First-principles data

compound & symmetry & experiment & functional & remark & result \\
\hline
ZrZn3SrN4 & P4_2/m & - & HSE06 & - & calculated smallest direct gap 2.91 eV \\
CsTeSe3 & P2_1/c & - & HSE06 & - & calculated smallest direct gap 0.95 eV \\
ScBr3Cl6 & R-3 & - & r²SCAN+rVV10 & - & calculated smallest direct gap 2.03 eV \\
NdPaO4 & I41/amd & - & HSE06 & 4f levels left out & calculated smallest direct gap 4.60 eV \\
Tl4OBr2 & I4/mmm & - & r2SCAN & - & calculated smallest direct gap 0.74 eV \\
PbBaCl4 & Pmc2_1 & - & HSE06 & - & calculated smallest direct gap 4.91 eV; calculated band gap in the presence of spin-orbit coupling 4.16 eV \\
brannerite-type V2MgO6 & - & - & HSE06 & - & calculated smallest direct gap 4.16 eV \\
NbLaO4 & Cmc2_1 & NbLaO4 (C2/c): optical gap = 4.35 eV (from a fit that allows for excitons, at an unstated temperature, by diffuse reflectance, on a powder) & HSE06 & - & calculated smallest direct gap 4.62 eV \\